Calculated properties

Task: estimate the DFT-HSE06 result for cesium potassium indium bromide (Cs2KInBr4) (I4/mmm).
Answer: single-crystal elastic constant C44 3.59 GPa, VRH Poisson's ratio 0.299, polycrystalline P-wave velocity 2.432 km s⁻¹, S-wave velocity of the polycrystalline material 1.303 km s⁻¹ and elastic Debye temperature θ_D 122.7 K

Task: estimate the PET-OMat-S (machine-learned potential) result for intermetallic Co4NiAl3 (R3m).
Answer: single-crystal elastic constant C44 73.40 GPa, VRH Poisson's ratio 0.290, polycrystalline P-wave velocity 6.110 km s⁻¹, S-wave velocity of the polycrystalline material 3.322 km s⁻¹ and elastic Debye temperature θ_D 479.3 K

Task: estimate the MACE-MPA-0 (machine-learned potential) result for zirconium rhodium germanide (ZrRh3Ge2) (P63/mmc).
Answer: single-crystal elastic constant C44 67.38 GPa, VRH Poisson's ratio 0.356, polycrystalline P-wave velocity 5.442 km s⁻¹, S-wave velocity of the polycrystalline material 2.576 km s⁻¹ and elastic Debye temperature θ_D 347.1 K

Task: estimate the SevenNet-l3i5 (machine-learned potential) result for YSc4Ir5 (P4/mmm).
Answer: single-crystal elastic constant C44 59.07 GPa, VRH Poisson's ratio 0.401, polycrystalline P-wave velocity 4.139 km s⁻¹, S-wave velocity of the polycrystalline material 1.685 km s⁻¹ and elastic Debye temperature θ_D 218.4 K

Task: estimate the PET-OMAD-S (machine-learned potential) result for scandium gallium arsenide (Sc10Ga3As3) (P-62m).
Answer: single-crystal elastic constant C44 56.21 GPa and VRH Poisson's ratio 0.201

Q: What does DFT-PBEsol give for gallium arsenide (GaAs) (P42/mnm)?
A: The single-crystal elastic constant C44 is 31.19 GPa, the VRH Poisson's ratio is 0.324, the Vickers hardness H_V from an empirical formula is 3.895 GPa, the polycrystalline P-wave velocity is 4.482 km s⁻¹, the S-wave velocity of the polycrystalline material is 2.286 km s⁻¹ and the elastic Debye temperature θ_D is 263.2 K.
Experimentally, GaAs (F-43m) has a Poisson's ratio of 0.24, a Knoop hardness of 7.35 GPa (Knoop microindentation), a longitudinal speed of sound of 5150 m/s, or 5.15 km/s and a transverse speed of sound of 3.35 km/s (300 K). Experimentally, GaAs (zincblende, F-43m) has a Debye temperature of 344 K (300 K).

Task: estimate the PET-OMAD-S (machine-learned potential) result for Zr3Ti3GeSi2 (P-62m).
Answer: single-crystal elastic constant C44 83.65 GPa, VRH Poisson's ratio 0.268, polycrystalline P-wave velocity 6.056 km s⁻¹, S-wave velocity of the polycrystalline material 3.409 km s⁻¹ and elastic Debye temperature θ_D 435.9 K

Q: What does MACE-MPA-0+D3(BJ) (machine-learned potential) give for AlSiCN (P3m1)?
A: The single-crystal elastic constant C44 is 102.5 GPa, the VRH Poisson's ratio is 0.245, the polycrystalline P-wave velocity is 11.01 km s⁻¹, the S-wave velocity of the polycrystalline material is 6.400 km s⁻¹ and the elastic Debye temperature θ_D is 969.7 K.